We ran r2SCAN meta-GGA on cubic Laves phase lanthanum dialuminide and found that its net spin moment is 0.0 μB per atom.

When Cu2S (P43212) is calculated with r2SCAN meta-GGA, the theoretical lowest direct bandgap is 1.12 eV. Experimentally, Cu2S (γ (chalcocite), P21/c) has a smallest direct gap of 1.7 eV (film, 300 K, transmission and reflection).

When rhombohedral rubidium chlorate (RbClO$_{3}$) (R3m, No. 160) is calculated with at 0 K, r2SCAN, the max. clamped EO coefficient r$_{ij}$ is 1.46 pm/V, the largest clamped electro-optic figure of merit n³r/ε with ε along the field is 1.03 pm/V and the maximum clamped electro-optic figure of merit n³r is 5.6 pm/V.

We ran r2SCAN meta-GGA on orthorhombic Ho$_{2}$ScTaO$_{7}$ (Imma, No. 74) and found that its ΔE$_{f}$ is -3.7 eV atom⁻¹.

When cubic magnesium fluorosilicate (MgSiF$_{6}$) (Fm-3m, No. 225) is calculated with HSE06 hybrid DFT, the theoretical band-gap energy is 10.0 eV.

When hexagonal CaHg$_{2}$Cd$_{3}$ (P6/mmm, No. 191) is calculated with r2SCAN meta-GGA, the theoretical band-gap energy is 0.0 eV.

We ran r2SCAN+rVV10 on trigonal InGaS$_{3}$ (P3m1, No. 156) and found that its D$_{calc}$ is 4.25 g/cm^3 and its cohesive energy is 3.76 eV atom⁻¹.

When cristobalite-type BAsO4 (I-4) is calculated with DFT (PBEsol), the D$_{calc}$ is 3.59 g/cm^3. Experiment gives it a density of 3.64 g/cm³ (tetragonal, 298 K).

We ran r2SCAN meta-GGA on orthorhombic YIn$_{2}$ (Imma, No. 74) and found that its D$_{calc}$ is 6.88 g/cm^3, its ΔE vs. competing phases is 30 meV per atom, its cohesive energy is 3.54 eV atom⁻¹ and its DOS at the Fermi level is 0.58 per eV per atom.

We ran the Bethe-Salpeter equation (on r2SCAN's bands) on Y2ONCl (P3m1) and found that its E$_{b}$^BSE (lowest singlet exciton) is 0.490 eV and its ΔE$_{ST}$ is 50.8 meV.

We ran PBEsol, harmonic on orthorhombic Pm$_{3}$SnSe$_{2}$ (Immm, No. 71) and found that its highest phonon frequency calculated with PBEsol is 186 1/cm, its most negative phonon frequency (PBEsol, 0 if no imaginary modes) is 0 1/cm, its lowest zone-centre optic phonon wavenumber calculated with PBEsol (negative when imaginary) is 66 1/cm, its Sn-projected mean phonon frequency from PBEsol is 128 1/cm, its Sn RMS thermal displacement per Cartesian direction at 298 K from PBEsol is 0.083 Å and its Sn RMS thermal displacement per Cartesian direction at 0 K from PBEsol is 0.0362 Å.

When hexagonal cesium magnesium chloride (CsMgCl$_{3}$) (P6$_{3}$/mmc, No. 194) is calculated with the Bethe-Salpeter equation (on r2SCAN's bands), the E$_{b}$^BSE (lowest singlet exciton) is 0.853 eV, the E(first bright exciton) − E(S$_{1}$) is 241 meV, the energy difference ΔE between the first non-dark singlet state and the lowest singlet state is 241 meV, the total oscillator strength f$_{tot}$ of the first bright exciton is 9.01 per nm³, the oscillator strength of the first bright exciton along its strongest polarization direction is 13.5 per nm³ and the ΔE$_{ST}$ is 175.5 meV.

When orthorhombic Ba$_{2}$ZrTe$_{4}$ (Pbam, No. 55) is calculated with r2SCAN+rVV10, the D$_{calc}$ is 5.50 g/cm^3, the ΔE vs. competing phases is 72 meV per atom and the cohesive energy is 4.51 eV atom⁻¹.

We ran r2SCAN+rVV10 on monoclinic CaN (C2/m, No. 12) and found that its D$_{calc}$ is 2.59 g/cm^3, its ΔE vs. competing phases is -20 meV per atom and its cohesive energy is 4.41 eV atom⁻¹.

We ran r2SCAN meta-GGA on ScTaN2 (I41/amd) and found that its volume is 11 Å³ per atom.

When hexagonal YbCdPb (P-6m2, No. 187) is calculated with BEEF-vdW, the theoretical band-gap energy is 0.0 eV.

We ran r2SCAN, from the Fermi surface on L10 TiRh and found that its average plasma frequency ω$_{p}$ is 5.29 eV.

When Sr2PI (R-3m) is calculated with r2SCAN+rVV10, the D$_{calc}$ is 4.05 g/cm^3, the ΔE vs. competing phases is -75 meV per atom and the cohesive energy is 3.90 eV atom⁻¹.

When cubic Ba$_{2}$ZnMoO$_{6}$ (Fm-3m, No. 225) (gap: HSE06, wavelength: 589, thickness: 500) is calculated with r2SCAN with independent particles and HSE06's gap, at long wavelengths, the static refractive index in the independent-particle approximation is 2.25 and the Δn(ω→0) in the IPA is 0.000.

When cubic NiBeAs (F-43m, No. 216) is calculated with r2SCAN meta-GGA, the net spin moment is 0.0 μB per atom.

When KIn(SeO3)2 (P-3) is calculated with r2SCAN meta-GGA, the volume is 17 Å³ per atom. In experiments on KIn(SeO3)2 (Pnma), the volume is 15.22 Å³/atom (200 K, diffraction).

We ran r2SCAN+rVV10 on WCs2Br6 (Fm-3m) and found that its ΔE$_{f}$ is -1.3 eV atom⁻¹. Measurements on WCs2Br6 (Fm-3m) find a formation enthalpy of -1132 kJ/mol (single crystal, 298 K).

We ran r2SCAN meta-GGA on antiperovskite Fe$_{3}$RhN (Pm-3m, No. 221) and found that its ΔE$_{f}$ is -0.1 eV atom⁻¹.

We ran r2SCAN meta-GGA on LiCl3 (Pnma) and found that its ΔE$_{f}$ is -1.0 eV atom⁻¹.